## Ga5N2AsSb2 in I-4m2, no. 119
HSE06 results
calculated band gap: 0.00 eV

## MgAu2 in P6_3/mmc, no. 194
r2SCAN results
calculated band gap: 0.00 eV

## HfTiMo2O10 in P-1, +2.4% uniaxial strain along [001]
RS-DDH results
calculated band gap: 4.27 eV

## PbCsI3 in Cmcm, no. 63, +1.6% (001) biaxial strain
B3LYP results
calculated band gap: 3.46 eV

## Mn23Si6 in Fm-3m, no. 225, 1.5 GPa
BEEF-vdW results
remark: doubtful
calculated band gap: 0.00 eV

## Cs2N3Br in P4/mbm, no. 127
HSEsol results
calculated band gap: 5.14 eV

## AlCuSc2O5 in P3m1, no. 156, with the lattice vectors of Sc2CuGaO5
TPSSh results
calculated band gap: 0.82 eV

## IrTaO4 in Pmn2_1, no. 31
HSE06 results
calculated band gap: 0.59 eV

## Ag2Cu4Ni3Sn3 in P3m1
PBEsol results
calculated band gap: 0.00 eV

## LiGaCl4 in I-4, at 1 GPa
HSE06 results
calculated band gap: 6.30 eV

## CdN3 in P2_1/c, no. 14
HSE06+D3 results
calculated band gap: 2.31 eV

## RuPrNaH6 in P4/nmm, no. 129
HSE06 results
calculated band gap: 3.56 eV

## AlGaSe3 in Pmm2
HSE03 results
calculated band gap: 1.69 eV

## AgAlO2 in P63/mmc, -1.2% biaxial strain in the (11-20) plane
HSE06 results
calculated band gap: 3.04 eV
expt.: AgAlO2 (Pna21): optical gap 2.8 eV (give or take 0.1, at an unstated temperature, by diffuse reflectance, on a powder)

## InScN2 in P-3m1, on the lattice of GaScN2
rev-vdW-DF2 results
calculated band gap: 1.62 eV

## BiNbO4 in Cmcm, on the lattice of BiVO4
PBEsol results
calculated band gap: 2.20 eV
expt.: unstrained BiNbO4 (phase not stated): band gap 2.6 eV

## PbCs2Si in Cmcm, no. 63
PBEsol results
calculated band gap: 0.00 eV

## TaHf2Ge6 in C222, no. 21
HSE06 results
calculated band gap: 0.00 eV

## C24H16F4I2N2 in P-1, +2.4% uniaxial strain along [010], other dimensions held
MS-PBEl results
calculated band gap: 3.47 eV

## C2H6Zn in P2_1/c, no. 14, with the lattice vectors of C2H6Cd
HSE06+D3 results
calculated band gap: 5.38 eV

## La2PO2 in I4/mmm, no. 139
v2-sregTM results
calculated band gap: 0.00 eV

## TlK2PO4 in Imm2, no. 44, +0.75% (001) biaxial strain
HSE06 results
calculated band gap: 5.07 eV

## GaRhZr in Pnma, no. 62
WC results
calculated band gap: 0.00 eV

## ScB6As7 in R3, no. 146
GFN1-xTB (tight binding) results
calculated band gap: 0.77 eV

## TiP2O6F2 in P-3
r2SCAN+D3(BJ) results
calculated band gap: 3.60 eV

## HgCsNO3Cl2 in P6_3/mmc, no. 194, under biaxial strain of +1% in the (10-10) plane, other dimensions fixed
HSE12s results
calculated band gap: 5.26 eV
expt.: unstrained HgCsNO3Cl2 (P63/mmc): band gap 3.1 eV

## HfPbO3 in I4/mcm, no. 140
PBEsol results
calculated band gap: 2.12 eV
expt.: HfPbO3 (perovskite, Pbam): band gap 3.4 eV (optical measurement)

## SnB2ZrO6 in R-3, no. 148
HSE06 results
calculated band gap: 4.61 eV

## ZnRhCa2O6 in C2/m, no. 12
LDA results
calculated band gap: 0.00 eV

## PbZn7O8 in P3m1
vdW-DF-cx results
calculated band gap: 1.35 eV

## ordered HfS1.25Te0.75 in P3m1, no. 156
MGGAC results
calculated band gap: 0.00 eV

## VNb2Ta3As3P3 in C2, no. 5, uniaxially strained by +4.5% along [001], zero transverse strain
PBEsol results
calculated band gap: 0.00 eV